Compound & Symmetry & Case & Functional & Remark & Highest zone-center phonon [cm-1] & observed \\
\hline
Tl2Na2TiTe4 & C222 & on the lattice of Cs2Na2TiTe4 & r²SCAN & without LO-TO splitting & 287 & - \\
rhombohedral Ga1 In1 S2 & R3m & - & rVV10 & without LO-TO splitting & 317 & - \\
Cd3SnS2Se2 & Cmmm & - & GGA-PBEsol & without LO-TO splitting & 212 & - \\
orthorhombic Ca1 O6 Sr1 Ti2 & Imm2 & - & HSE & without LO-TO splitting & 850 & - \\
tetragonal tantalum arsenide & I4$_1$md & uniaxial strain ε = +0.5% along [001] & AM05 & without LO-TO splitting & 260 & unstrained TaAs (non-centrosymmetric body-centred tetragonal, I41md): highest zone-centre phonon = 260.9 cm⁻¹ (single crystal, 300 K, polarized Raman scattering) \\
orthorhombic Cl1 F3 K2 Pd1 & Amm2 & - & GGA-PBEsol & without LO-TO splitting & 517 & - \\
trigonal Ba1 Bi2 La1 Ni2 & P-3m1 & - & GGA-PBEsol & without LO-TO splitting & 189 & - \\
triclinic Br1 Cl3 Cs1 O1 V1 & P1 & (100) in-plane biaxial strain of +2%, no out-of-plane cell relaxation & GGA-PBEsol & without LO-TO splitting & 1046 & - \\
LiAgB2Se4 & I-4 & on the lattice of LiAgB2S4 & MACE-MPA-0 (machine-learned potential) & without LO-TO splitting & 683 & - \\
monoclinic Hg3 Te4 Zn1 & Pm & uniaxial strain ε = -1.2% along [100] & Stillinger-Weber (force field) & without LO-TO splitting & 256 & - \\
monoclinic Hf3 S8 Sr2 & C2/m & - & r²SCAN & without LO-TO splitting & 359 & - \\
orthorhombic Al2 W1 & Cmcm & P = 3 GPa & r²SCAN & without LO-TO splitting & 439 & - \\
Ge3Pb3C2 & Cm & - & GGA-PBEsol & without LO-TO splitting & 616 & - \\
In7Zn2 & P-31m & - & HSE & without LO-TO splitting & 130 & - \\
tetragonal Ga2 Ge1 Mg1 N4 & I-42m & -1.5% [001] uniaxial strain, lateral dimensions fixed & r²SCAN & without LO-TO splitting & 742 & - \\
hexagonal-diamond Ge & P63/mmc & - & GGA-PBEsol & without LO-TO splitting & 288 & highest zone-centre phonon = 299 cm⁻¹ (4-layer polytype, powder, Raman) \\
hexagonal Cs1 S2 Sc1 & P6$_3$/mmc & -4.5% [1-100] uniaxial strain, lateral dimensions fixed & MACE-MPA-0+D3(BJ) (machine-learned potential) & without LO-TO splitting & 399 & - \\
rhombohedral Cu1 F6 Pt1 & R-3 & - & r²SCAN & without LO-TO splitting & 572 & - \\
L12 TiIr3 & Pm-3m & at 2 GPa & HSE12 & without LO-TO splitting & 211 & - \\
rhombohedral Ca1 F2 Sr1 & R-3m & - & PET-MAD-S 1.6 (machine-learned potential) & without LO-TO splitting & 313 & - \\
WPtCd & P4/nmm & +3% biaxial strain in the (001) plane, other dimensions held & r²SCAN & without LO-TO splitting & 198 & - \\
trigonal S2 Se4 Ti3 & P-3m1 & - & rev-vdW-DF2 & without LO-TO splitting & 364 & - \\
trigonal Al1 In3 N3 P1 & P3m1 & - & HSE & without LO-TO splitting & 717 & - \\
tetragonal Ge2 Ti2 V1 Zr1 & P-4m2 & (001)-plane biaxial strain: -1.5% & r²SCAN & without LO-TO splitting & 340 & - \\
rhombohedral Au1 Pd2 Sb1 Sn2 & R-3m & - & PET-OMAD-S (machine-learned potential) & without LO-TO splitting & 164 & - \\
rhombohedral Al5 Ga1 N5 Sb1 & R3 & - & GGA-PBEsol & without LO-TO splitting & 686 & - \\
BaMnGa2Ge & P4/mmm & - & MACE-MPA-0 (machine-learned potential) & without LO-TO splitting & 273 & - \\
WS & I41md & - & GGA-PBEsol & without LO-TO splitting & 409 & - \\
Sn2TiS3Se3 & P3m1 & - & r2SCAN+D3(BJ) & without LO-TO splitting & 345 & - \\
rhombohedral Ca2 Ga1 Pd3 & R-3m & - & HSE & without LO-TO splitting & 230 & - \\
Z-phase TaCrN & P4/nmm & (100)-plane biaxial strain: +1% & HISS & without LO-TO splitting & 623 & - \\
tetragonal Ag1 Hf1 Pd2 & I4/mmm & - & PET-OMat-S (machine-learned potential) & without LO-TO splitting & 172 & - \\